Calculated properties

We ran Stillinger-Weber (force field) on Zn5S2Se2Te (R3m) ((10-10) plane strained biaxially by +1.5%) and found that its volume per atom is 23.4 Å³/atom.
We ran BLYP on PtSi4C4Sn (P3m1) (+1.5% biaxial strain in the (11-20) plane) and found that its volume per atom is 14.0 Å³/atom.
We ran r²SCAN on TiPtSi (F-43m) ((110) plane strained biaxially by +1%) and found that its volume per atom is 17.1 Å³/atom.
We ran LDA on Pt3Se4Te2 (P-3m1) (remark: doubtful: it relaxed to a cell whose proportions differ from the given one's by over 8%) and found that its volume per atom is 20.8 Å³/atom.
We ran HISS on Ba3SrHf2S8 (C2) and found that its volume per atom is 30.3 Å³/atom.
When CdHg3Zn2Se6 (Cm) is calculated with PET-OMAD-S (machine-learned potential), the volume per atom is 26.5 Å³/atom.
When KCuSe (P63/mmc) is calculated with HSE12, the volume per atom is 24.6 Å³/atom. When it is measured, the volume is 24.06 Å³/atom (diffraction).
We ran AM05 on MgHg3S2Se2 (R3m) and found that its volume per atom is 26.7 Å³/atom.
When Nb2W5 (R-3m) ((0001) plane strained biaxially by +1%) is calculated with GGA-PBEsol, the volume per atom is 16.3 Å³/atom.
We ran LDA on Sc2ZnAl3 (P6_3/mmc) and found that its volume per atom is 16.8 Å³/atom.
When Mg2ZnSi (Amm2) is calculated with LDA, the volume per atom is 17.9 Å³/atom.
We ran PET-OMAD-S (machine-learned potential) on Al5Sn (Cmmm) and found that its volume per atom is 17.9 Å³/atom.
When ZrTiSn (P4/nmm) is calculated with GGA-PBEsol, the volume per atom is 20.3 Å³/atom.
We ran r²SCAN on ordered Hf0.5Zr0.5C (Pmmn) and found that its volume per atom is 12.8 Å³/atom.
We ran r²SCAN on Li2PbGeSe3S (Cm) and found that its volume per atom is 23.6 Å³/atom.
When Ag2CuSnS4 (Fmm2) is calculated with PET-OMat-S (machine-learned potential), the volume per atom is 22.6 Å³/atom.
We ran GGA-PBEsol on TaRuCu2 (I4/mmm) and found that its volume per atom is 13.4 Å³/atom.
When Cd6HfO8 (Fm-3m) is calculated with r²SCAN, the volume per atom is 13.8 Å³/atom.
We ran MACE-MPA-0 (machine-learned potential) on Y3Zr (Pm-3m) and found that its volume per atom is 29.6 Å³/atom.
When K2ScInI4Br2 (P-1) is calculated with GGA-PBEsol, the volume per atom is 39.0 Å³/atom.
When SnTiS2Se2 (P3m1) (at 8 gigapascals) is calculated with r²SCAN+rVV10, the volume per atom is 19.8 Å³/atom.
When MgRh2Al (Fm-3m) is calculated with AM05, the volume per atom is 13.8 Å³/atom.
When MgScHf2N (P4/mmm) is calculated with r²SCAN, the volume per atom is 17.8 Å³/atom.
When La2AgCuSi2 (P-6m2) is calculated with HSE06, the volume per atom is 22.6 Å³/atom.
We ran r²SCAN+D3(BJ) on Ga8TeSe7 (P3m1) and found that its volume per atom is 25.3 Å³/atom.
We ran LDA on NiTeSe (Pmn21) and found that its volume per atom is 19.1 Å³/atom.
When Ba3HfSn2O9 (P-3m1) is calculated with GGA-PBEsol, the volume per atom is 14.1 Å³/atom.
When Y5RuAl4 (P4/mmm) is calculated with r²SCAN, the volume per atom is 22.6 Å³/atom.
We ran r²SCAN+rVV10 on Ti2ZrS5Se (P3m1) and found that its volume per atom is 21.0 Å³/atom.
When Ag2ScF5 (Immm) (at 6 gigapascals) is calculated with PET-OMAD-S (machine-learned potential), the volume per atom is 13.0 Å³/atom.
We ran GGA-PBEsol on CaP2N4 (Cc) and found that its volume per atom is 11.6 Å³/atom.
When TaAu5 (P2/m) is calculated with GGA-PBEsol, the volume per atom is 17.1 Å³/atom.